Calculated properties

Q: What does WC give for antifluorite Rb2Se (space group Fm-3m) (+1.5% biaxial strain in the (001) plane, other dimensions held)?
A: The calculated band gap is 1.76 eV.

Q: What does PBEsol give for tetragonal NiSi3P4 (space group I-42m) (+1% biaxial strain in the (001) plane)?
A: The calculated band gap is 0.22 eV.

Q: What does r2SCAN give for cubic CoAl (space group Pm-3m) (on the lattice of RuAl)?
A: The calculated band gap is 0.00 eV.
Measurements on unstrained CoAl (Pm-3m) find a band gap of 0 eV (metallic, no gap).

Q: What does GW (G₀W₀@PBEsol) give for zinc blende AlAs (space group F-43m) (+2% biaxial strain in the (111) plane)?
A: The calculated band gap is 1.82 eV.
When unstrained AlAs (cubic, F-43m) is measured, the band gap is 2.16 eV (indirect).

Q: What does PBE give for PtCoNiAl3 (space group P4mm)?
A: The calculated band gap is 0.00 eV.

Q: What does HSE06@PBE give for cubic Li3Sb (-2.25% uniaxial strain along [111])?
A: The calculated band gap is 1.14 eV.
As measured, unstrained Li3Sb (β, Fm-3m) has a band gap of 1.25 eV.

Task: estimate the PBEsol+D3 result for alpha-GaN.
Answer: calculated band gap 1.81 eV
As measured, it has a band gap of 3.45 eV (wurtzite, 298 K).

Q: What does PBEsol give for tetragonal Pt2Si (at 8 GPa)?
A: The calculated band gap is 0.00 eV.

Task: estimate the HSE06@PBE result for greenockite (CdS).
Answer: calculated band gap 2.11 eV
As measured, it has a band gap of 2.42 eV.

Q: What does r2SCAN give for orthorhombic In2AlNP2 (space group Imm2)?
A: The calculated band gap is 0.35 eV.

Task: estimate the PBEsol result for tetragonal CaCdO2 (space group P4/mmm).
Answer: calculated band gap 0.35 eV
As measured, Cd0.5Ca0.5O (alloy, Fm-3m) has an optical gap of 2.83 eV.

Task: estimate the PBEsol result for CaC2-type BaO2 (+1.2% biaxial strain in the (001) plane).
Answer: calculated band gap 2.05 eV